Q: What does DFT (PBEsol) give for MgZn4O5 (magnesium zinc oxide) (C2/m) (uniaxial strain ε = +2.25% along [001])?
A: The calculated E_g^dir is 1.616 eV.
In experiments on Zn0.8Mg0.2O (alloy, Fm-3m), the smallest direct gap is 4.73 eV (film, abstract says band gap).

Q: What does DFT (r2SCAN) give for HfZr2N3 (hafnium zirconium nitride) (C2/m) (applied [100]–[010] shear of +6.75%)?
A: The N(E) within ~0.4 eV of E_F is 0.297 states/eV per atom.

Task: estimate the PET-OMat-S (machine-learned potential) result for the Ru-Ni-Ga compound RuNiGa2 (P4/mmm) (applied [100]–[001] shear of +3%).
Answer: strain energy 2.576 meV per atom and τ_shear 2.072 GPa

Q: What does SevenNet-l3i5+D3(BJ) (machine-learned potential) give for HfZrS4 (hafnium zirconium sulfide) (P-3m1) ((0001) biaxial strain, ε_∥ = +4.5%, ε_⊥ = 0)?
A: The wavenumber of the lowest-lying optical phonon at the Brillouin zone centre (negative if imaginary) is 19.57 cm⁻¹.

Q: What does DFT-LDA give for Sn3Sb4 (tin antimonide) (P63/m)?
A: The wavenumber of the lowest-lying optical phonon at the Brillouin zone centre (negative if imaginary) is -42.05 cm⁻¹.

Q: What does DFT (PBEsol) give for the Fe-Pt-Pd compound Fe2PtPd (Pmm2) (↑↓↑↓ spin stacking of (010) planes)?
A: The mean atomic volume is 13.2 Å^3/atom.

Q: What does DFT (PBE) give for SrPd2Ge2 (strontium palladium germanide) (I4/mmm) (using the SrNi2Ge2 cell parameters)?
A: The N(E) within ~0.2 eV of E_F is 0.598 states/eV per atom.

Q: What does PET-MAD-S 1.6 (machine-learned potential) give for HfZrNbN3 (hafnium zirconium niobium nitride) (P3m1) (+2.4% isotropic strain within the (10-10) plane)?
A: The strain energy is 14.79 meV per atom and the mean biaxial stress (tension positive) is 8.370 GPa.

Q: What does DFT (PBE) give for GaSb-I?
A: The polycrystalline shear modulus in the Voigt-Reuss-Hill approximation is 28.69 GPa, the isotropic Young's modulus in the Voigt–Reuss–Hill (VRH) scheme is 70.94 GPa, the elastic stiffness constant C11 is 72.01 GPa, the elastic stiffness constant C12 is 31.21 GPa, the elastic stiffness constant C44 is 36.06 GPa and the ν (Hill average) is 0.236.
In the lab, it shows a shear modulus of 34.2 GPa (isotropic average of measured elastic constants), a Young's modulus of 88 GPa (zincblende, isotropic polycrystal average), a C11 of 88.49 GPa, a C12 of 40.4 GPa (cubic, 298 K), a C44 of 43.3 GPa (single crystal, 298 K, adiabatic) and a Poisson's ratio of 0.3 (sphalerite).

Q: What does DFT (PBEsol) give for W2MoO9 (tungsten molybdenum oxide) (P-3m1) (uniaxial strain ε = +0.8% along [0001])?
A: The strain energy is 0.441 meV per atom and the uniaxial tensile stress (negative in compression) is 1.488 GPa.

Task: estimate the DFT-LDA result for LaO2SeTi (P4/mmm).
Answer: N(E) within ~0.2 eV of E_F 0.396 states/eV per atom

Task: estimate the DFT (PBE) result for 3C-SiC (F-43m) (+1.5% shear strain between [001] and [110]) (remark: without LO-TO splitting).
Answer: top zone-centre optical mode 784 cm⁻¹
In experiments on unstrained SiC (3C (zinc blende), F-43m), the highest zone-centre phonon is 797.5 cm⁻¹ (292 K, FTIR reflectance).

Task: estimate the DFT (r2SCAN) result for Nb2SSe3 (P-6m2).
Answer: calculated electronic band gap 0.00 eV

Task: estimate the HSE03 result for Cl3SbSr3 (Pm-3m).
Answer: calculated electronic band gap 2.15 eV

Task: estimate the DFT (PBEsol) result for a two-dimensional structure of GaS (gallium sulfide).
Answer: effective mass of electrons 0.52 m0

Q: What does rSCAN give for Hf3Zr2N5 (hafnium zirconium nitride) (R-3m) (uniaxial strain ε = +3% along [010])?
A: The calculated electronic band gap is 0.00 eV.

Task: estimate the PBE0@PBE result for YAlGa4N6 (yttrium aluminum gallium nitride) (Cm).
Answer: calculated electronic band gap 3.88 eV

Q: What does DFT (PBE) give for YSc2In2N5 (yttrium scandium indium nitride) (Cm) (-3% isotropic strain within the (001) plane)?
A: The unit-cell parameter a is 10.61 Å, the b lattice parameter is 3.213 Å, the c lattice constant is 8.139 Å, the density is 6.426 g/cm^3, the average nearest-neighbor distance ⟨d_NN⟩ is 2.250 Å and the minimum distance from N to its nearest neighbors is 2.214 Å.

Task: estimate the DFT (r2SCAN) result for CsCu2I3 (cesium copper iodide) (Cmcm).
Answer: unit-cell parameter a 11.43 Å, b lattice parameter 13.91 Å, c lattice constant 5.516 Å, density 4.854 g/cm^3, average nearest-neighbor distance ⟨d_NN⟩ 2.826 Å and minimum distance from Cs to its nearest neighbors 3.859 Å
Measurements on CsCu2I3 (Cmcm) find a = 10.548, b = 13.172, c = 6.097 Å (diffraction, on the paper's own axes) and a density of 5.01 g/cm³ (single crystal).

Q: What does r2SCAN+rVV10 give for the Au-In compound Au3In2 (C2/m)?
A: The N(E) within ~0.2 eV of E_F is 0.306 states/eV per atom.

Task: estimate the PBE+D3(BJ) result for HfTiBr8 (P2).
Answer: density 4.667 g/cm^3, average nearest-neighbor distance ⟨d_NN⟩ 2.478 Å, unit-cell parameter a 6.393 Å, b lattice parameter 7.706 Å, c lattice constant 6.569 Å and lattice parameter β (conventional cell) 107.9 °

Task: estimate the DFT (PBE) result for LaAlGe (I41md) (remark: doubtful).
Answer: N(E) within ~0.2 eV of E_F 0.232 states/eV per atom

Q: What does DFT (PBE) give for PbZn2N2 (lead zinc nitride) (P-3m1)?
A: The elastic stiffness constant C44 is 44.50 GPa, the ν (Hill average) is 0.303, the speed of sound (longitudinal, polycrystalline) is 4.542 km s⁻¹, the aggregate shear-wave velocity V_S is 2.414 km s⁻¹ and the θ_D from the mean sound velocity is 330.8 K.

Q: What does PBE+D3(BJ) give for S2Se2VW (P3m1)?
A: The formation energy per atom is -0.80 eV atom⁻¹.

Task: estimate the MACE-MPA-0 (machine-learned potential) result for the Hf-V-Ru compound Hf2VRu (P4/mmm).
Answer: formation energy per atom -0.33 eV atom⁻¹

Task: estimate the PET-OMat-S (machine-learned potential) result for LiGaS2 (lithium gallium sulfide) (R3m).
Answer: mean atomic volume 20.6 Å^3/atom
When LiGaS2 (Pna21) is measured, the volume is 20.01 Å³/atom (diffraction).

Task: estimate the DFT-LDA result for the Ti-Ta compound TiTa (R-3m) (remark: doubtful: it includes the strain energy of another functional's geometry).
Answer: formation energy per atom 0.17 eV atom⁻¹

Task: estimate the DFT (PBEsol) result for the Ti-Nb-W-Co compound Ti2NbWCo8 (Pmm2) ((010) biaxial strain, ε_∥ = +2%, ε_⊥ = 0).
Answer: N(E) within ~0.4 eV of E_F 1.543 states/eV per atom, spin polarization near E_F -12.48 %, highest spin moment of any atom 0.534 Bohr magnetons and mean biaxial stress (tension positive) 10.33 GPa

Q: What does DFT (PBEsol) give for YSc2N3 (yttrium scandium nitride) (I4/mmm) (+0.8% isotropic strain within the (001) plane)?
A: The wavenumber of the lowest-lying optical phonon at the Brillouin zone centre (negative if imaginary) is 140.6 cm⁻¹.

Task: estimate the optB88-vdW result for Mn2SbPSe6 (R3).
Answer: N(E) within ~0.2 eV of E_F 0.346 states/eV per atom, spin polarization near E_F 99.48 % and highest spin moment of any atom 3.938 Bohr magnetons

Q: What does rev-vdW-DF2 give for AlGe2SbTe5 (P3m1) (P3m1 chemical order, 30% hetero-pairs)?
A: The formation energy per atom is -0.17 eV atom⁻¹.

Task: estimate the SevenNet-l3i5+D3(BJ) (machine-learned potential) result for AlTaO4 (aluminum tantalum oxide) (C2/m).
Answer: mean atomic volume 11.9 Å^3/atom
Experiment gives it a volume of 11.73 Å³/atom (diffraction).